Simulation summary

We ran DFT (PBEsol) on monoclinic GeSi2N4 in P2_1/m, monoclinic (P = 15 GPa) and found that its volume is 10 Å³/atom.
We ran DFT (r2SCAN) on LaCrTeO6 in P-31c (+2.25% uniaxial strain along [11-20]) and found that its volume is 13 Å³/atom.
When β-lead dioxide (-1% [001] uniaxial strain) is calculated with PW91, the volume is 15 Å³/atom. When unstrained PbO2 (P42/mnm) is measured, the volume is 13.87 Å³/atom (diffraction).
We ran revPBE on orthorhombic Li2TaNbO6 in Amm2, orthorhombic and found that its volume is 15 Å³/atom.